When CaFe2P2 (I4/mmm) is measured, a = 3.855, c = 9.985 Å (diffraction). According to r²SCAN, CaFe2P2 (No. 139) has a calculated density of 4.947 g/cm^3, an average nearest-neighbor distance ⟨d_NN⟩ of 2.349 Å, an a of 3.797 Å, a unit-cell edge length c of 9.950 Å and an average nearest-neighbor distance at the 4-coordinate Fe site of 2.176 Å.